Within r²SCAN, a neutral silicon monovacancy (V_Si) (site 3 of 3) in C3 Ge1 Si3 Sn1 [No. 160] (32-site supercell, all Δμ = 0 relative to the elemental phases) (remark: doubtful) is found to have a ΔEf of -0.31 eV.
Within PBE+D3(BJ), a neutral Mo-on-W antisite (site 1 of 3) in W3MoSe8 [Pmm2] (24-atom cell) is found to have an average outward relaxation of the first-neighbor shell around the defect of -0.003 angstrom and a displacement d_max of the most displaced host atom of 0.007 angstrom.
Within LDA, a lithium substitutional on gold (Li_Au) in A15 Ti3Au (1 of 8 replaced) (remark: doubtful: it includes the strain energy of another functional's geometry) is found to have an energy of substitution of 3.06 eV.
Within PET-OMAD-S (machine-learned potential), ScAg2 [I4/mmm] is found to have a heat of formation of -0.33 eV per atom.
the gallium aluminum arsenide GaAl5As6 [No. 25] was studied in GGA-PBEsol, where its calculated band gap equals 1.32 eV.
the ordered Hg0.5Zn0.5S(11-20) surface [No. 156] (film thickness 7.9 Å) was studied in GGA-PBEsol, where its specific surface energy equals 0.25 J m⁻².
A neutral O interstitial in Zr3CN [R-3] (30-atom cell, from the pure elements) was studied in LDA (remark: doubtful: it includes the strain energy of another functional's geometry), where its ΔEf equals -6.43 eV.
Within GGA-PBEsol, ordered Ta1.5Nb0.5O5 [No. 8] is found to have a volume per atom of 13.8 Å3/atom.
Within MACE-MPA-0 (machine-learned potential), Al1 Ga3 N5 P1 Sc2 [No. 143] is found to have a polycrystalline shear modulus in the Voigt-Reuss-Hill approximation of 48.71 GPa, a VRH Young's modulus of 126.1 GPa, a Γ-point frequency of the computational cell's topmost phonon branch of 558.5 cm^-1, an alloy formation enthalpy from the P31m parent compounds Ga3Sc2AlN6 and Ga3Sc2AlP6 of 10.96 meV atom⁻¹, a polycrystalline Poisson's ratio ν (Hill average) of 0.294 and an isotropic aggregate VP of 6.192 km s⁻¹.
BC8 Ge was studied in GGA-PBE, where its average DOS within approximately ±0.4 eV of the Fermi level equals 0.219 states/eV per atom.
Within GGA-PBEsol, the (001) surface of Fe [Fm-3m] (5.1 Å film) (remark: doubtful) is found to have a work function of 5.06 eV. Measurements on Fe (Im-3m) find a work function of 4.67 eV ((001) face).
A (110) film of intermetallic MgAg2La (slab thickness of about 10 Å, indexed in the ordered cell, La atoms nearest the surface replaced with Y) was studied in GGA-PBEsol, where its average DOS within approximately ±0.2 eV of the Fermi level equals 0.760 states/eV per atom.
the B1 AgCl(001) surface (film thickness 16.3 Å) was studied in SevenNet-l3i5 (machine-learned potential), where its specific surface energy equals 0.11 J m⁻².
the ordered CoGe0.5Si0.5(100) surface [No. 4] (film thickness 13.4 Å) was studied in MACE-MPA-0 (machine-learned potential), where its specific surface energy equals 1.42 J m⁻².
Within PBE+D3(BJ), the (110) surface of Ga4GeS8 [C2/m] (7.0 Å film) (remark: doubtful: the cells may differ in a second way, such as a distortion that only some of them made, so their differences needn't come from the stated change) is found to have a conduction band minimum below the vacuum level of 4.32 eV.
Ge substituting for Sb in B2SbAs [P-4m2] (1 in 8) was studied in PBE+D3(BJ) (remark: doubtful: it includes the strain energy of another functional's geometry), where its energy of substitution equals -0.27 eV.
The (11-20) face of lithium niobium bismuth oxide Li2NbBiO6 [No. 148] (film thickness 5.2 Å) was studied in MACE-MPA-0+D3(BJ) (machine-learned potential), where its specific surface energy equals 0.98 J m⁻².
A neutral hydrogen monovacancy (V_H) in Ca1 Ga1 Ge1 H1 [No. 156] (36-site supercell, all Δμ = 0 relative to the elemental phases) was studied in rev-vdW-DF2 (remark: doubtful: it includes the strain energy of another functional's geometry), where its ΔEf equals 0.42 eV.
Within GGA-PBE, intermetallic NiCuAl [No. 107] (remark: doubtful: it includes the strain energy of another functional's geometry) is found to have a heat of formation of -0.34 eV per atom.
Within MACE-MPA-0 (machine-learned potential), ordered In0.2Ga0.8P [No. 160] is found to have a heat of formation of -0.37 eV per atom.
Within vdW-DF-cx, In4 S2 Se1 Te1 [No. 8] is found to have a volume per atom of 29.9 Å3/atom.
the cesium rubidium sodium oxide CsRb3Na2O6 [No. 25] was studied in r²SCAN (remark: doubtful: the cell and its end members may not have kept one structure), where its alloy formation enthalpy from the Pmmn parent compounds CsRbO2 and RbNaO2 equals 38.67 meV atom⁻¹.
Within PET-OMat-S (machine-learned potential), the titanium platinum nickel silicide Ti2PtNiSi2 [No. 31] is found to have a polycrystalline shear modulus in the Voigt-Reuss-Hill approximation of 88.60 GPa, a VRH Young's modulus of 227.7 GPa, a polycrystalline Poisson's ratio ν (Hill average) of 0.285, an isotropic aggregate VP of 6.091 km s⁻¹, a polycrystalline transverse sound velocity of 3.340 km s⁻¹ and a Debye temperature derived from elastic moduli of 458.5 K.
Within GGA-PBEsol, the lead zirconium tin oxide Pb2ZrSnO6 [No. 25] is found to have a unit cell dimension a of 4.105 angstrom, a lattice constant b of 8.171 angstrom, a c of 4.191 angstrom, a volumetric mass density of 8.508 g/cm³, an average nearest-neighbor distance of 2.126 angstrom and a mean Zr–neighbor distance (6 nearest neighbors) of 2.085 angstrom.
Within LDA, the wurtzite MgTe(10-10) surface [No. 186] (film thickness 11.9 Å) is found to have a conduction band minimum below the vacuum level of 3.58 eV.
Within LDA, the ε-Au3In(100) surface (film thickness 9.4 Å) is found to have a specific surface energy of 0.98 J m⁻².
Co1 Fe1 Ni6 Pd6 V2 [No. 121] was studied in MACE-MPA-0 (machine-learned potential), where its volume per atom equals 13.1 Å3/atom.
Within PBE+D3(BJ), Bi1 O6 Sb1 Sr1 [No. 149] is found to have a calculated minimum vertical band gap of 1.987 eV.
Within GGA-PBE, the (11-20) face of sodium gold telluride NaAuTe [No. 194] (film thickness 7.1 Å) is found to have an ionisation energy of 5.03 eV.
the ordered MgS0.5Se0.5(11-20) surface [No. 160] (film thickness 4.1 Å) was studied in r²SCAN, where its ionisation energy equals 6.36 eV.
In2 S2 Te1 [No. 9] was studied in GGA-PBEsol (remark: doubtful), where its static dielectric constant ε0 equals 13.3.
As1 Ga6 P3 Sb2 [No. 6] was studied in GGA-PBEsol, where its polycrystalline shear modulus in the Voigt-Reuss-Hill approximation equals 41.90 GPa, its VRH Young's modulus equals 104.3 GPa, its alloy formation enthalpy from the Pm parent compounds Ga2PAs and Ga2PSb equals 14.13 meV atom⁻¹, its polycrystalline Poisson's ratio ν (Hill average) equals 0.245, its Vickers hardness predicted by an empirical model equals 6.327 GPa and its isotropic aggregate VP equals 4.997 km s⁻¹.